* monoclinic CoAuTe4 (P2/m): r²SCAN (remark: the magnetic order is undecided) largest atom-resolved magnetic moment 0.19 Bohr magnetons, net magnetization 0.01 T, magnitude of the spin polarisation P at the Fermi energy 43 %, magnetic energy difference ΔE = E_other − E_FM (lowest-energy other order) 1 meV per magnetic atom
* tetragonal Np2Se5 (P42/nmc): r²SCAN largest atom-resolved magnetic moment 3.48 Bohr magnetons, net magnetization 0.49 T, magnitude of the spin polarisation P at the Fermi energy 84 %, magnetic energy difference ΔE = E_other − E_FM (lowest-energy other order) 6 meV per magnetic atom
* orthorhombic vanadium(III) oxyfluoride (Pmn21): r2SCAN+rVV10 largest atom-resolved magnetic moment 1.52 Bohr magnetons, net magnetization 0.72 T, magnetic energy difference ΔE = E_other − E_FM (lowest-energy other order) 4 meV per magnetic atom
* CsRbCr2Br6 (P21): r2SCAN+rVV10 largest atom-resolved magnetic moment 3.53 Bohr magnetons, net magnetization 0.00 T, magnetic energy difference ΔE = E_other − E_FM (lowest-energy other order) -3 meV per magnetic atom
* tetragonal MnFeGe (P4/nmm): r²SCAN largest atom-resolved magnetic moment 3.27 Bohr magnetons, net magnetization 1.57 T, magnitude of the spin polarisation P at the Fermi energy 15 %, magnetic energy difference ΔE = E_other − E_FM (lowest-energy other order) 11 meV per magnetic atom
* orthorhombic chromium(II) iodide (Pbcn): r2SCAN+rVV10 largest atom-resolved magnetic moment 3.78 Bohr magnetons, net magnetization 0.50 T, magnitude of the spin polarisation P at the Fermi energy 100 %; vs experiment: CrI2 (Cmc21): ordered moment 2.95 μB (for Cr, 8 K, time-of-flight neutron powder diffraction)
* orthorhombic NaCaMo2O6 (Pmc21): r²SCAN largest atom-resolved magnetic moment 0.35 Bohr magnetons, net magnetization 0.00 T, magnitude of the spin polarisation P at the Fermi energy 0.0 %, magnetic energy difference ΔE = E_other − E_FM (lowest-energy other order) -13 meV per magnetic atom
* orthorhombic Mn2(SO3)(OH)2 (Pnma): r2SCAN+U largest atom-resolved magnetic moment 4.24 Bohr magnetons, net magnetization 0.00 T, magnetic energy difference ΔE = E_other − E_FM (lowest-energy other order) -15 meV per magnetic atom
* cubic Fe3Zn (Fm-3m): r²SCAN largest atom-resolved magnetic moment 2.89 Bohr magnetons, net magnetization 1.90 T, magnitude of the spin polarisation P at the Fermi energy 18 %, magnetic energy difference ΔE = E_other − E_FM (lowest-energy other order) 124 meV per magnetic atom
* infinite-layer SrFeO2: r2SCAN+U+rVV10 largest atom-resolved magnetic moment 3.37 Bohr magnetons, net magnetization 0.00 T, magnetic energy difference ΔE = E_other − E_FM (lowest-energy other order) -132 meV per magnetic atom; vs experiment: ordered moment 3.6 μB (for Fe, 10 K, neutron powder diffraction)
* monoclinic LiCr(CN2)2 (C2/c): r2SCAN+rVV10 largest atom-resolved magnetic moment 2.44 Bohr magnetons, net magnetization 0.00 T, magnetic energy difference ΔE = E_other − E_FM (lowest-energy other order) -7 meV per magnetic atom
* orthorhombic Mn4CrS5 (Cmc21): r2SCAN+rVV10 largest atom-resolved magnetic moment 4.11 Bohr magnetons, net magnetization 0.00 T, magnetic energy difference ΔE = E_other − E_FM (lowest-energy other order) -158 meV per magnetic atom
* orthorhombic MnPb8O (Pmmn): r²SCAN largest atom-resolved magnetic moment 3.49 Bohr magnetons, net magnetization 0.00 T, magnitude of the spin polarisation P at the Fermi energy 0.0 %, magnetic energy difference ΔE = E_other − E_FM (lowest-energy other order) -435 meV per magnetic atom
* tetragonal CePt2Sn2 (P4/nmm): r²SCAN (remark: the magnetic order is undecided) largest atom-resolved magnetic moment 1.05 Bohr magnetons, net magnetization 0.00 T, magnitude of the spin polarisation P at the Fermi energy 0.0 %, magnetic energy difference ΔE = E_other − E_FM (lowest-energy other order) -2 meV per magnetic atom
* orthorhombic Co4NiPt (Amm2): r²SCAN largest atom-resolved magnetic moment 2.01 Bohr magnetons, net magnetization 1.42 T, magnitude of the spin polarisation P at the Fermi energy 51 %, magnetic energy difference ΔE = E_other − E_FM (lowest-energy other order) 164 meV per magnetic atom
* tetragonal WCrReP (I-42m): r²SCAN largest atom-resolved magnetic moment 2.26 Bohr magnetons, net magnetization 0.00 T, magnitude of the spin polarisation P at the Fermi energy 0.0 %, magnetic energy difference ΔE = E_other − E_FM (lowest-energy other order) -10 meV per magnetic atom